{"compound": "Ni2CuAl4", "space_group": "R3m", "method": "HSE06", "average volume per atom [Å³ per atom]": 13.5}
{"compound": "trigonal GeSiC", "space_group": "P-3m1", "system": "-3.6% equibiaxial strain in (0001)", "method": "r2SCAN+rVV10", "average volume per atom [Å³ per atom]": 13.8}
{"compound": "orthorhombic Y2ScAlN4", "space_group": "Pmm2", "method": "HSE06", "average volume per atom [Å³ per atom]": 12.3}
{"compound": "tetragonal Y2Pd3ZnSi4", "space_group": "P-4m2", "system": "-1% equibiaxial strain in (001)", "method": "HSE06", "average volume per atom [Å³ per atom]": 17.0}
{"compound": "AgPtB", "space_group": "P-3m1", "system": "-3% uniaxial strain along [11-20]", "method": "PBEsol", "average volume per atom [Å³ per atom]": 13.0}
{"compound": "Au2B2S2TeSe", "space_group": "C2", "method": "rev-vdW-DF2", "average volume per atom [Å³ per atom]": 18.8}
{"compound": "rhombohedral BaNiF6", "space_group": "R-3m", "method": "r2SCAN", "average volume per atom [Å³ per atom]": 13.4}
{"compound": "tetragonal Y2W", "space_group": "I4/mmm", "system": "under 4 GPa", "method": "r2SCAN", "average volume per atom [Å³ per atom]": 24.8}
{"compound": "monoclinic Mo3Nb7", "space_group": "C2/m", "method": "HSE06", "average volume per atom [Å³ per atom]": 17.0}
{"compound": "Fr5BrClI3", "space_group": "P-1", "system": "P1 order with 42% unlike pairs", "method": "PBEsol", "average volume per atom [Å³ per atom]": 53.4}
{"compound": "tetragonal Zr2TiC2", "space_group": "P4/mbm", "method": "r2SCAN", "average volume per atom [Å³ per atom]": 13.1}
{"compound": "rhombohedral KSbSeTe", "space_group": "R3m", "method": "LDA", "average volume per atom [Å³ per atom]": 30.9}
{"compound": "WMoAs2Br2", "space_group": "P3m1", "system": "-1% biaxial strain in the (0001) plane", "method": "r2SCAN+D3(BJ)", "average volume per atom [Å³ per atom]": 20.2}
{"compound": "rhombohedral Ge3Sc2Se3Te3", "space_group": "R3m", "system": "under 4 GPa", "method": "r2SCAN+rVV10", "average volume per atom [Å³ per atom]": 23.9}
{"compound": "cubic Co4CuSe8", "space_group": "F-43m", "system": "under uniaxial strain of -1.2% in the [001] direction", "method": "r2SCAN", "average volume per atom [Å³ per atom]": 18.5}
{"compound": "ZrTiCu", "space_group": "Cmmm", "method": "HSE06", "average volume per atom [Å³ per atom]": 17.5}
{"compound": "hexagonal PdS", "space_group": "P6_3/mmc", "method": "PBEsol", "average volume per atom [Å³ per atom]": 15.7, "expt.": "PdS (P42/m): volume = 17.07 Å³/atom (diffraction)"}
{"compound": "tetragonal CrMnPd6", "space_group": "P4/mmm", "method": "PBEsol", "average volume per atom [Å³ per atom]": 14.1}
{"compound": "hexagonal Pd2AsTe", "space_group": "P-6m2", "method": "PBEsol", "average volume per atom [Å³ per atom]": 19.1}
{"compound": "tetragonal In2PbF4", "space_group": "I4/mmm", "method": "r2SCAN+rVV10", "average volume per atom [Å³ per atom]": 18.4}
{"compound": "AlB2-type VB2", "space_group": "P6/mmm", "system": "-2.4% biaxial strain in the (0001) plane", "method": "WC", "average volume per atom [Å³ per atom]": 7.5, "expt.": "unstrained VB2 (P6/mmm): volume = 7.93 Å³/atom (295 K, diffraction)"}
{"compound": "triclinic C6H2B2Cl2Se4", "space_group": "P-1", "system": "-1% equibiaxial strain in (001)", "method": "r2SCAN+D3(BJ)", "average volume per atom [Å³ per atom]": 19.0}
{"compound": "monoclinic Hf4ZrTi3O4", "space_group": "Cm", "system": "-0.8% equibiaxial strain in (010)", "method": "MACE-MPA-0 (machine-learned potential)", "average volume per atom [Å³ per atom]": 14.2}
{"compound": "CF4 phase II", "method": "HSE06+D3", "remark": "doubtful: two programs disagree under rVV10", "average volume per atom [Å³ per atom]": 13.4, "expt.": "volume = 13.32 Å³/atom (diffraction)"}